When Ga₄P₃As (P4̄3m) is calculated with PET-MAD-S 1.6 (machine-learned potential), the average volume per atom is 20.9 Å³/atom. When SrMg₂P₂ (P3̄m1) (+2.4% strain applied along the [0001] axis) is calculated with DFT-r2SCAN, the softest optical mode frequency at q = 0 (negative if unstable) is 121.2 cm⁻¹, the mean phonon thermal conductivity κph at a temperature of 300 K is 6.732 W/m-K, the basal-plane (⊥ c) lattice thermal conductivity at T = 300 K is 7.519 W/m-K, the κph ∥ c at 300 K is 5.159 W/m-K and the average κL at 300 K (isotopically pure) is 6.835 W/m-K. We ran optPBE-vdW on CdHgZn₃S₃Te₂ (Cm) and found that its ΔEf is -0.55 eV/atom. When CaInAlSe₄ (I4̄) is calculated with RS-DDH, the theoretical smallest direct gap is 3.650 eV. When Rh₂PdZn₃ (P4/mmm) (P = 8 GPa) is calculated with DFT-r2SCAN, the relative volume variation is -3.902 %. We ran DFT-r2SCAN on PtGa (P6₃/mmc) and found that its theoretical bandgap energy is 0.00 eV. Measurements on PtGa (B20, P213) find a band gap of 0 eV (a metal, no gap). When LuYO4 (Cm) is calculated with DFT-PBEsol (remark: without LO-TO splitting), the highest phonon wavenumber at q = 0 (without LO–TO splitting) is 893 cm⁻¹. We ran DFT-r2SCAN on Ag₇AuSn₂Sb₂ (Fmm2) and found that its N(E) within ~0.4 eV of EF is 0.306 states/eV per atom, its highest Gamma-point phonon wavenumber of the calculated cell is 144.1 cm⁻¹ and its ΔE_mix vs. P4mm Ag₄SnSb and P4mm Au₄SnSb is -5.310 meV per atom. When Sc₄SSe₅ (C2/m) is calculated with PET-MAD-S 1.6 (machine-learned potential) (remark: without LO-TO splitting), the highest phonon wavenumber at q = 0 (without LO–TO splitting) is 316 cm⁻¹. When BeMg₃S₄ (Cm) is calculated with SevenNet-l3i5 (machine-learned potential), the Debye temperature from elastic constants is 412.6 K. We ran DFT-PBEsol on Zr₆AlC (R3̄) and found that its elastic constant C33 is 184.1 GPa, its elastic constant C44 is 34.74 GPa, its Poisson's ratio from the Hill-averaged bulk and shear moduli is 0.345, its longitudinal acoustic velocity (polycrystalline average) is 4.989 km/s, its transverse acoustic velocity vT in polycrystalline form is 2.425 km/s and its Debye temperature from elastic constants is 300.3 K. We ran DFT-PBEsol on BaCaAu₂Zn₂ (P3̄m1) and found that its ΔEf is -0.55 eV/atom. We ran DFT-r2SCAN on ZnSiN₂ (P3m1) (+0.75% strain applied along the [112̄0] axis) and found that its E_strain is 0.479 meV per atom and its σ_uniaxial (tensile > 0) is 2.091 GPa. When TiNb₂Ru₅Al₂ (P4/mmm) is calculated with DFT-PBEsol, the ΔEf is -0.56 eV/atom. We ran DFT-PBEsol on CdZn₄Se₄Te (R3m) (under biaxial strain of +1.6% in the (112̄0) plane, other dimensions fixed) and found that its softest optical mode frequency at q = 0 (negative if unstable) is 26.81 cm⁻¹. We ran DFT-PBEsol on alpha-Ga₂O₃ (under biaxial strain of -3.6% in the (101̄0) plane, other dimensions fixed) and found that its ε(0) is 12.5. As measured, Ga2O3 (alpha, corundum, R-3c) has a static permittivity of 12.14 (film, in the basal plane, 300 K, infrared ellipsometry with LST relation). We ran r2SCAN+D3(BJ) on MgZn₅Te₂Se₄ (Cm) (remark: doubtful: it includes the strain energy of another functional's geometry) and found that its ΔEf is -0.77 eV/atom. When HfIn₂ (P4/mmm) is calculated with DFT-PBEsol, the average volume per atom is 22.8 Å³/atom. When Pt₄Pd₃Al (I4/mmm) is calculated with AM05, the ΔEf is -0.37 eV/atom. We ran DFT-r2SCAN on WTa₂Al (P4₂/mmc) and found that its mass per unit volume is 14.32 g cm⁻³, its average distance from each atom to its closest neighbor is 2.616 angstrom, its lattice parameter a is 5.093 angstrom, its cell parameter along the c axis is 5.123 angstrom and its average distance from the Ta site to its 14 nearest neighbors is 2.967 angstrom. We ran DFT-PBEsol on RbAgBr₂ (P4/nmm) and found that its electron effective mass is 0.26 m_0. We ran DFT-r2SCAN on Mo₂RuIr₅Al₄ (I4/mmm) (-1.6% strain applied along the [100] axis) and found that its average volume per atom is 13.7 Å³/atom. When anti-CdI2-type Ti₂O (+1% strain applied along the [11̄00] axis) is calculated with DFT-PBEsol, the N(E) within ~0.2 eV of EF is 0.365 states/eV per atom, the ⟨vF⟩ is 3.636 10⁵ m/s, the E_strain is 0.979 meV per atom and the σ_uniaxial (tensile > 0) is 2.672 GPa. When GaAlP₂ (I4̄2d) (+1.5% isotropic strain within the (001) plane) is calculated with DFT-PBEsol, the average volume per atom is 20.6 Å³/atom. We ran DFT-r2SCAN on Sc₃ZnO (Pm3̄m) and found that its N(E) within ~0.4 eV of EF is 0.436 states/eV per atom. When Ti4Pt4Pb3Si (Amm2) is calculated with DFT-HSE06, the theoretical smallest direct gap is 0.986 eV. We ran DFT-r2SCAN on YTa₂Ru₃ (P4/mmm) and found that its ρ(300 K) is 56.6 micro-ohm cm. When Sc₄IrZn₃ (P4/mmm) is calculated with DFT-r2SCAN, the average volume per atom is 17.9 Å³/atom. When CTGS (Ca₃Ga₃Si₂TaO₁₄) is calculated with DFT-r2SCAN, the ΔEf is -2.91 eV/atom. When MgCd2Zn3Te6 (Pmm2) is calculated with rev-vdW-DF2 (remark: doubtful: it includes the strain energy of another functional's geometry), the ΔEf is -0.47 eV/atom. When CsTiO₆I (P312) (-3% isotropic strain within the (0001) plane) is calculated with DFT-r2SCAN, the perpendicular strain ε⊥ along the (0001) normal is 1.965 %. When BaIn2O4 (I41/amd) is calculated with HISS+SOC (remark: without LO-TO splitting), the highest phonon wavenumber at q = 0 (without LO–TO splitting) is 633 cm⁻¹.